Computed values

At the r2SCAN+D4 level, monoclinic O$_6$P$_4$S$_2$ (space group C2/c) shows a net magnetization of 0.00 μ_B/atom.
According to DFT (r2SCAN), NaPdPtZn3 (space group P6/mmm) has a bulk modulus K of 90 GPa.
According to DFT (PBE), orthorhombic Cl$_3$Lu (space group Immm) has a net magnetization of 0.00 μ_B/atom.
At the hybrid DFT (HSE06) level, tetragonal BaO$_6$Sr$_5$ (space group P4/mmm) shows a calculated energy band gap of 3.64 eV.
According to DFT (r2SCAN), Li2TlGaO4 (space group I-42m) has a bulk modulus K of 81 GPa.
Measurements on HfO2 (phase not stated) find a smallest direct gap of 5.9 eV. According to hybrid DFT (HSE06), o-HfO$_2$ (space group Pca2$_1$) has a calculated direct band gap of 6.33 eV.
According to DFT (PBE), hexagonal Fe$_6$Ge$_6$Zr (space group P6/mmm) has an E$_f$ of -0.27 eV/atom.
According to r2SCAN+rVV10, monoclinic Br$_2$Cl$_4$TcV (space group C2) has an E$_f$ of -1.21 eV/atom.
At the r2SCAN+rVV10 level, tetragonal BeF$_6$Pd (space group P4/n) shows an E$_f$ of -2.10 eV/atom.
At the DFT (r2SCAN) level, TiNbH6 (space group Pm-3) shows an E$_f$ of -0.12 eV/atom.
Experiment gives Bi2O3 (P-421c) an optical gap of 2.27 eV (from a Tauc plot for an indirect gap, at an unstated temperature, by diffuse reflectance, on a powder). At the hybrid DFT (HSE06) level, tetragonal beta-Bi$_2$O$_3$ shows a calculated energy band gap of 2.54 eV.
At the DFT (r2SCAN) level, tetragonal GaTe$_2$Ti$_4$V (space group I4/mcm) shows a modulus of rigidity (G) of 64 GPa and a Young modulus of 163 GPa.
At the rev-vdW-DF2 level, triclinic ClISi (space group P-1) shows an E$_f$ of -0.47 eV/atom.
According to PBEsol+DMFT at 600 K, paramagnetic, tetragonal BaMnNO (space group P4/nmm) (double counting: following, kelvin: 600) has a DMFT-calculated electronic gap of the paramagnet of 1.0 eV, a maximum persistent local moment μ$_{loc}$ (one Cartesian component, paramagnetic DMFT) of 3.8 μ_B and a maximum DMFT instantaneous local moment √⟨m_z²⟩ of 3.95 μ_B.
At the DFT (r2SCAN) level, monoclinic Co$_2$Cu$_4$K$_3$S$_6$ (space group C2/m) shows a net magnetization of 0.00 μ_B/atom.
At the DFT (r2SCAN) level, monoclinic Ba$_6$O$_{11}$V$_2$ (space group Pm) shows a calculated energy band gap of 2.14 eV.